First-principles data

Within r2SCAN meta-GGA, KRbMn2O3 in R-3m (at 3 GPa) is found to have a calculated electronic band gap of 0.0 eV. Within DFT-LDA, 1T-titanium(IV) selenide is found to have an average DOS within approximately ±0.2 eV of the Fermi level of 0.330 states/eV per atom. Within PET-MAD-S 1.6 (machine-learned potential), monoclinic HfO2 in P21/c is found to have an atomic volume of 12 Å3/atom. In the lab, HfO2 (P21/c) shows a volume of 11.53 Å³/atom (diffraction). Ti2WRu3 in Cmmm, no. 65 (uniaxial strain ∥ [100]: -1%) was studied in DFT (PBE), where its average DOS within approximately ±0.2 eV of the Fermi level equals 1.014 states/eV per atom, its strain energy per atom equals 1.161 meV per atom and its stress along the uniaxial loading direction (positive for tension) equals -2.137 GPa. InAlN2 in P3m1, no. 156 was studied in vdW-DF, where its calculated electronic band gap equals 0.2 eV. As measured, Al0.5In0.5N (alloy, wurtzite, P63mc) has an optical gap of 2.56 eV (film, sputtered on sapphire, degenerate n-type 10^20-10^21 cm-3, Burstein-Moss shifted). AuCuSn2 in R-3, no. 148 ((0001) plane strained biaxially by +2%) was studied in PW91, where its average DOS within approximately ±0.4 eV of the Fermi level equals 0.369 states/eV per atom, its strain energy per atom equals 5.957 meV per atom and its average in-plane normal stress (+ tensile, − compressive) equals 2.173 GPa. Rb3LiO2 in Pn-3m, no. 224 was studied in DFT (PBEsol), where its CBM effective mass equals 0.38 m0. Within r2SCAN+rVV10, Y3BiO4Se2 in Amm2, no. 38 ((010) plane strained biaxially by -1%) is found to have a CBM effective mass of 0.89 m0. A two-dimensional (2D) nanosheet of In6TeS5 (+1.5% uniaxial strain along the shortest lattice vector, other dimensions fixed) was studied in HSE06@PBE (remark: doubtful), where its electron affinity χ equals 4.2 eV. Within PET-MAD-S 1.6 (machine-learned potential), InY6Li in P-6m2, no. 187 (remark: without LO-TO splitting) is found to have a highest optical phonon frequency at Γ of 294 cm-1. AgCuNiSn in F-43m, no. 216 was studied in DFT (PBE), where its lattice parameter a equals 6.269 Å, its density equals 9.405 g/cm3, its average nearest-neighbour interatomic distance equals 2.715 Å, its minimum first-shell distance around Ni equals 2.715 Å and its d_max from Ni to its first coordination shell equals 2.715 Å. Li2SrSnS4 in I-42m, no. 121 (pressure: 2 GPa) was studied in r2SCAN meta-GGA, where its static dielectric constant ε_0 equals 9. Within DFT (PBEsol), PdCoOS in R3m, no. 160 is found to have an average electron speed at the Fermi level of 2.855 10⁵ m/s. Hf3Ti5N8 in P4mm, no. 99 was studied in DFT (PBE), where its average DOS within approximately ±0.4 eV of the Fermi level equals 0.410 states/eV per atom and its relative energy vs. Pmmm ordering equals -4.280 meV per atom. Within r2SCAN meta-GGA, ScLuTi2O6 in P-3m1, no. 164 is found to have an average DOS within approximately ±0.2 eV of the Fermi level of 0.456 states/eV per atom, a spin polarization near E_F of 57.43 % and a maximum site-projected spin moment of 0.261 μB. Within r2SCAN meta-GGA, Zn3Mn in Pm-3m (remark: not the ground state) is found to have an average DOS within approximately ±0.2 eV of the Fermi level of 0.474 states/eV per atom, an average electron speed at the Fermi level of 6.676 10⁵ m/s, a spin polarization near E_F of -44.52 % and a maximum site-projected spin moment of 3.566 μB. Measurements on Zn3Mn (α) find an ordered moment of 2.5 μB (for Mn, neutron diffraction).